| formula | space group | case | functional | result | measured |
|---|---|---|---|---|---|
| NbHfNO3 | P21 | -0.5% (001) biaxial strain | r2SCAN | cell length a 5.020 angstrom; unit-cell parameter b 5.054 angstrom; unit-cell edge length c 5.300 angstrom; ρ_calc 8.336 g/cc; avg. NN distance rNN 2.006 angstrom; shortest center-to-vertex distance in the Nb coordination polyhedron 1.933 angstrom | - |
| Sn6SiO8 | P63mc | - | PBE | cell length a 7.405 angstrom; unit-cell edge length c 12.06 angstrom; ρ_calc 5.036 g/cc; avg. NN distance rNN 1.958 angstrom; shortest center-to-vertex distance in the Sn coordination polyhedron 2.092 angstrom; longest Sn–neighbour distance in the first coordination sphere 2.114 angstrom | a = 7.374, c = 11.96 Å (diffraction) |